First-principles data

We ran r2SCAN on Sr3As2O6 (space group P-1) and found that its net magnetization is 0.0 μ_B/atom.
When the (013) surface of AsCl$_{3}$ (space group P2$_{1}$2$_{1}$2$_{1}$, No. 19) is calculated with r²SCAN+rVV10, the surface energy γ is 0.1 J/m^2.
We ran r²SCANh on PdCs$_{2}$H$_{6}$ (space group Fm-3m, No. 225) and found that its theoretical electronic band gap is 4.3 eV.
We ran r2SCAN on AgLi$_{4}$F$_{5}$ (space group C2/m, No. 12) and found that its volume per atom is 10 Å³/atom.
When cristobalite-type BAsO4 (space group I-4) is calculated with r2SCAN, the volume per atom is 11 Å³/atom. In experiments on BAsO4 (I-4), the volume is 11.26 Å³/atom (diffraction).
We ran r²SCAN, at 300 K with vibrations on Co$_{4}$Fe (space group I4/m, No. 87) and found that its V(300 K) from r2SCAN with phonon contributions is 11.24 Å³/atom.
We ran r2SCAN on RbSbO$_{2}$ (space group C2/c, No. 15) and found that its compression modulus is 27 GPa.
We ran r²SCAN+rVV10 on InCs$_{4}$I$_{5}$ (space group I4, No. 79) and found that its volumetric mass density is 4.00 g/cm^3, its signed distance to the hull of all other phases (positive above) is 56 meV per atom and its atomization energy per atom is 2.79 eV per atom.